Compound  Space group  System  Theory  Mean atomic volume [A^3/atom]  measured
KBC  P6₃/mmc  -  PBEsol  11  -
YScSb  P4/nmm  -  PBEsol  25  -
Hf4Nb4ZnIn  Cmmm  -  PET-OMat-S (machine-learned potential)  20  -
KLa₂NbO₆  C2/m  -  HSE06  16  -
HfNb2Mn3  P4/mmm  -  MS-PBEl  14  -
Ba₂AgCuAs₂  P-6m2  -  MACE-MPA-0 (machine-learned potential)  27  -
TaNb3Co4Si4  P-43m  -  r²SCAN  15  -
La₂HfZrGe₂  Immm  -  PET-OMat-S (machine-learned potential)  25  -
rock salt SnTe  Fm-3m  -  PBEsol  31  volume = 31.45 Å³/atom (diffraction)
NaRb₂TlF₆  R-3  -  SevenNet-0 (machine-learned potential)  18  -
rock salt PbSe  Fm-3m  +0.5% (110) biaxial strain  rev-vdW-DF2  30  unstrained PbSe (Fm-3m): volume = 28.45 Å³/atom (120 K, diffraction)
Hf₂ZrVN₂  Pm  -  PBEsol  14  -
L21 MnPd₂Sn  -  -  optB86b-vdW  16  volume = 16.25 Å³/atom (diffraction)
TaWIr6  P4/mmm  -  mBEEF  14  -
ordered CdSe₀.₄Te₀.₆  R3m  -  LDA  31  -
MgAl₂GeN₄  I-42m  -  OFR2  11  -